First-principles data

Ni-Ag-Al compound NiAgAl₂ (Fm3̄m); r²SCAN; bulk modulus B0: 143 GPa
Sc-Co-Ni compound Sc₁₅Co₁₆Ni₁₇ (F4̄3m); r²SCAN; bulk modulus B0: 146 GPa
vanadium oxide VO₂ (P6₃/mmc); r2SCAN+rVV10; bulk modulus B0: 99 GPa [expt.: VO2 (monoclinic M1, P21/c): bulk modulus 194 GPa (single crystal, 300 K, single-crystal XRD equation of state)]
ordered Ba₁.₅Sr₀.₅Ge (P2₁/m); r²SCAN; bulk modulus B0: 26 GPa
RbSr₂IO₆ (R3̄); r²SCAN; bulk modulus B0: 58 GPa
LaBe₂PN₄ (P3₁21); r²SCAN; bulk modulus B0: 186 GPa
chromium tin fluoride Cr₂SnF₈ (P1̄); r²SCAN; bulk modulus B0: 24 GPa
scandium tungsten carbide ScWC₂ (Fd3̄m); r²SCAN; bulk modulus B0: 271 GPa
Ba₂Mo₂O₄(OH)F₇ (P1); r²SCAN; bulk modulus B0: 44 GPa
Ba-Mg-Pt-Cu compound Ba₂Mg₁₄Pt₈Cu₂₁ (R3̄m); r²SCAN; bulk modulus B0: 68 GPa
Sr₂NBr (R3̄m); r²SCAN; bulk modulus B0: 50 GPa
ThSc₃Zr₆Pt₇Au₃Pb₇Sn₃ (R3m); r2SCAN+rVV10; bulk modulus B0: 124 GPa
yttrium germanide Y₃Ge₈ (Immm); r²SCAN; bulk modulus B0: 79 GPa
Zr-Ti-Al compound Zr₂Ti₁₉Al₃₉ (Pmmm); r²SCAN; bulk modulus B0: 115 GPa
Ru-Pt compound RuPt (R3̄m); r²SCAN; bulk modulus B0: 292 GPa
Ir-Zn-Al compound Ir₁₆ZnAl₁₅ (Fm3̄m); r²SCAN; bulk modulus B0: 252 GPa
silver niobium sulfide Ag₃NbS₄ (Pmn2₁); r²SCAN; bulk modulus B0: 53 GPa
MnTi₄GeO₁₂ (Cmmm); r2SCAN+U; bulk modulus B0: 238 GPa
Zr₃TeO₈ (Pca2₁); r²SCAN; bulk modulus B0: 95 GPa
SnS2 (Fd-3m); r2SCAN+rVV10; bulk modulus B0: 47 GPa [expt.: SnS2 (berndtite, P-3m1): bulk modulus 29 GPa (single crystal, linear P-V fit to 5 GPa, static compression)]
Rb₇Bi₆ScHf₂O₁₈ (P3̄1m); r²SCAN; bulk modulus B0: 32 GPa
Co-Pt compound CoPt₂ (P6₃mc); GGA-PBEsol; bulk modulus B0: 260 GPa
MgSe (P63/mmc); r2SCAN+rVV10; bulk modulus B0: 68 GPa [expt.: MgSe (Fm-3m): bulk modulus 62.8 GPa (powder, energy-dispersive X-ray diffraction under pressure)]
Mg2V2O7 (P21/c); r²SCAN; bulk modulus B0: 80 GPa